Measurements on O2 Si1 (amorphous, fused silica) find a band gap of 9.0 eV (298 K). DD-r2SCANH predicts that O2 Si1 (No. 20) has a calculated bandgap energy of 10.6 eV.

In the lab, unstrained Bi0.5Na0.5TiO3 (rhombohedral perovskite, R3c) shows a band gap of 3.3 eV. hybrid DFT (HSE06) gives Bi1 Na1 O6 Ti2 (No. 44) (on the lattice of NaBiHf2O6) a calculated bandgap energy of 4.2 eV.

DFT (r2SCAN) gives Ag2 Au1 Co1 (No. 160) (on the lattice of PtAuAg2) a calculated bandgap energy of 0.0 eV.

GW (G0W0 from PBE) gives ZnAlInTiO6 (R3) a calculated bandgap energy of 4.7 eV.

DFT (r2SCAN) gives Cd3 Mg2 S5 (No. 44) (-1% biaxial strain in the (100) plane) a calculated bandgap energy of 2.3 eV.

DD-r2SCANH+SOC gives Cd1 K1 Na1 Se2 (No. 119) (on the lattice of KNaCdTe2) a calculated bandgap energy of 2.5 eV.

DFT (r2SCAN) predicts that Au2 Cd1 Zr3 (No. 123) (on the lattice of Zr3Au2In) has a calculated bandgap energy of 0.0 eV.

In the lab, Ag1 C1 N1 O1 (Cmcm) shows an optical gap of 4.0 eV (optical). GW (G0W0 from PBE) gives Ag1 C1 N1 O1 (No. 63) a calculated bandgap energy of 3.5 eV.

HISS gives Al2 Hf6 Pt1 (No. 189) (-3% biaxial strain in the (11-20) plane) a calculated bandgap energy of 0.0 eV.

In the lab, unstrained Ge1 Se1 (orthorhombic, Pnma) shows a band gap of 1.1 eV (indirect). HSEsol predicts that Ge1 Se1 (No. 166) (+3.6% shear strain between [1-100] and [11-20]) has a calculated bandgap energy of 0.0 eV.

HSE12s gives NiCuSn4 (P4/mmm) (+1.2% shear strain between [110] and [001]) a calculated bandgap energy of 0.0 eV.

GW (G0W0 from r2SCAN) predicts that Ca1 Mg3 Se4 (No. 8) (at 1 GPa) has a calculated bandgap energy of 3.4 eV.